First-principles data

With WC, we obtain for Hf1 O5 W1 in No. 107 a V/N of 19.1 Å³ per atom.

With PET-OMat-S (machine-learned potential), we obtain for Ni5CoSi2Ge in Amm2 a V/N of 11.3 Å³ per atom.

With optB88-vdW, we obtain for NbP in I41md (at 6 GPa) a V/N of 15.8 Å³ per atom.

Calculations on HfTaCSi in R3m (-1.2% biaxial strain in the (0001) plane) with PBE yield a V/N of 14.7 Å³ per atom.

Calculations on Cu1 O6 Pb2 Tl2 in No. 139 with PBE yield a V/N of 15.5 Å³ per atom.

Calculations on Br1 In2 P1 in No. 187 with LDA yield a V/N of 33.3 Å³ per atom.

Calculations on NbMoCN in P3m1 with PBE yield a V/N of 10.8 Å³ per atom.

Calculations on spinel ZnCr2S4 in Fd-3m (no spin) with PBE yield a V/N of 16.7 Å³ per atom. In experiments on ZnCr2S4 (Fd-3m), the volume is 17.78 Å³/atom (diffraction).

Calculations on Ba1 Ca1 O6 Ti2 in No. 123 with PBE yield a V/N of 12.4 Å³ per atom.

With PBEsol, we obtain for Al1 Li1 Lu4 S8 in No. 216 a V/N of 22.1 Å³ per atom.

With PBEsol, we obtain for NaCl-type lithium bromide a V/N of 19.8 Å³ per atom. In experiments on LiBr (Fm-3m), the volume is 20.81 Å³/atom (diffraction).

Calculations on cubic strontium titanium trioxide with rigid-ion Morse (force field) yield a V/N of 12.1 Å³ per atom. Experimentally, it has a volume of 11.91 Å³/atom (diffraction).

With PBEsol+D3, we obtain for rock-salt SrSe in Fm-3m a V/N of 29.3 Å³ per atom. When it is measured, the volume is 30.23 Å³/atom (diffraction).

With PBE, we obtain for ordered Ba$_{0.5}$Sr$_{0.5}$Al$_4$ in No. 65 a V/N of 23.0 Å³ per atom.

Calculations on Bi2 K4 Zn1 in No. 20 with PBEsol yield a V/N of 39.6 Å³ per atom. In the lab, it shows a volume of 40.82 Å³/atom (293 K, diffraction).

With SevenNet-0 (machine-learned potential), we obtain for InNO4 in P3221 (-1% uniaxial strain along [11-20]) a V/N of 11.1 Å³ per atom.

With PBE, we obtain for Mo1 Na2 O6 Ti1 in No. 123 a V/N of 11.7 Å³ per atom.

Calculations on Co1 Fe3 in No. 25 with PET-OMat-S (machine-learned potential) yield a V/N of 10.5 Å³ per atom.

With PET-OMAD-S+D3(BJ) (machine-learned potential), we obtain for Sn3GeS2Se6 in P-3m1 a V/N of 22.0 Å³ per atom.

Calculations on delafossite AgScO2 in R-3m with PBE yield a V/N of 14.2 Å³ per atom.

With r2SCAN+D3(BJ), we obtain for Mo3 Se8 V1 in No. 25 a V/N of 20.3 Å³ per atom.

Calculations on ilmenite-type magnesium metasilicate with PET-MAD-S 1.6 (machine-learned potential) yield a V/N of 8.8 Å³ per atom. Experiment gives it a volume of 8.75 Å³/atom (diffraction).

With MACE-MPA-0 (machine-learned potential), we obtain for Co1 Ni1 Pd1 Si6 in No. 44 a V/N of 14.1 Å³ per atom.

With PBE+D4, we obtain for Ag1 Cl2 Cu1 in No. 115 (at 4 GPa) a V/N of 20.1 Å³ per atom.

With PET-OMat-S+D3(BJ) (machine-learned potential), we obtain for phenacite-type trigermanium tetranitride (+1.6% uniaxial strain along [0001]) a V/N of 12.6 Å³ per atom.

With MACE-MPA-0 (machine-learned potential), we obtain for N4 Si2 Zr1 in No. 122 a V/N of 10.8 Å³ per atom.

Calculations on ordered MgS$_{0.5}$Te$_{0.5}$ in No. 156 with PBEsol yield a V/N of 27.5 Å³ per atom.

With PBE, we obtain for Cr1 Ge2 Si2 W1 in No. 38 a V/N of 13.9 Å³ per atom.

Calculations on cubic caesium lead chloride (+1.6% biaxial strain in the (111) plane) with PET-OMat-S (machine-learned potential) yield a V/N of 38.1 Å³ per atom. Experiment gives unstrained CsPbCl3 (Pm-3m) a volume of 35.22 Å³/atom (diffraction).

Calculations on ordered In$_{0.5}$Ga$_{1.5}$O$_3$ in No. 8 with PBEsol yield a V/N of 11.5 Å³ per atom.

Calculations on ordered BaSi$_{1.5}$Ge$_{0.5}$ in No. 44 with PET-OMat-S (machine-learned potential) yield a V/N of 26.5 Å³ per atom.

Calculations on B3 zinc monoxide with PBEsol+D3(BJ) yield a V/N of 11.6 Å³ per atom. Experiment gives ZnO (P63mc) a volume of 11.90 Å³/atom (293 K, diffraction).